* Ba2LaFe3O9 (barium lanthanum iron oxide) (P-3m1): PET-OMat-S (machine-learned potential) V/N 12.7 A^3/atom
* chalcopyrite CuBS2: MACE-MPA-0 (machine-learned potential) V/N 14.3 A^3/atom
* GeSiS2Se2 (P1), ordering with P1 symmetry, 67% of pairs unlike: PET-OMAD-S (machine-learned potential) V/N 24.4 A^3/atom
* Cu (Fm-3m), under uniaxial strain of +0.8% in the [111] direction: PBEsol V/N 11.3 A^3/atom; vs lab value: unstrained Cu (Fm-3m): volume = 11.81 Å³/atom (diffraction)
* Mg2CrNO6 (Cmcm): PBE+U V/N 11.6 A^3/atom
* Sr2GdSbO6 (Fm-3m): PBE+U V/N 15.2 A^3/atom
* TaNbO4 (tantalum niobium oxide) (P21/c), under uniaxial strain of -1.5% in the [100] direction: SevenNet-0 (machine-learned potential) V/N 12.1 A^3/atom
* V2Se5 (vanadium selenide) (I4/mmm): r²SCAN V/N 34.2 A^3/atom
* WPtSe2Te2 (P2/m): optB88-vdW V/N 25.9 A^3/atom
* Sc6C5N (C2/m): PET-OMat-S (machine-learned potential) V/N 12.7 A^3/atom
* TaC (tantalum carbide) (P63/mmc): PBEsol V/N 12.9 A^3/atom; vs lab value: TaC (Fm-3m): volume = 11.04 Å³/atom (diffraction)
* HfPd5 intermetallic (F-43m): PBE V/N 16.5 A^3/atom
* Co3NiSi8 (cobalt nickel silicide) (R-3m), under biaxial strain of -2% in the (0001) plane: GFN1-xTB (tight binding) V/N 13.7 A^3/atom
* Fe6PtPd intermetallic (P4/mmm): PBEsol V/N 12.4 A^3/atom
* SrO (P63/mmc), started as wurtzite: MACE-MPA-0 (machine-learned potential) V/N 21.1 A^3/atom; vs lab value: SrO (Fm-3m): volume = 14.99 Å³/atom (diffraction)
* Co4GeSn (P-6m2): PBEsol V/N 12.3 A^3/atom
* InGaAl3As5 (R3m): GFN1-xTB (tight binding) V/N 22.9 A^3/atom
* ZrNF (P42/mmc): revPBE V/N 12.1 A^3/atom
* BaSrNb2O6 (barium strontium niobium oxide) (Fm-3m): PBE V/N 13.7 A^3/atom
* NbLi intermetallic (Pmma): PET-OMAD-S (machine-learned potential) V/N 16.9 A^3/atom
* Fe5PtNi4 intermetallic (P4/mmm): PBEsol V/N 11.4 A^3/atom
* WS2 (P21/c), -2% uniaxial strain along [001]: GFN1-xTB (tight binding) V/N 16.9 A^3/atom; vs lab value: unstrained WS2 (R3m): volume = 17.74 Å³/atom (diffraction)
* In5P3As2 (R3m): GFN1-xTB (tight binding) V/N 27.1 A^3/atom
* CrTiN2 (chromium titanium nitride) (P4/mmm), under uniaxial strain of -2% in the [001] direction: PBE V/N 9.1 A^3/atom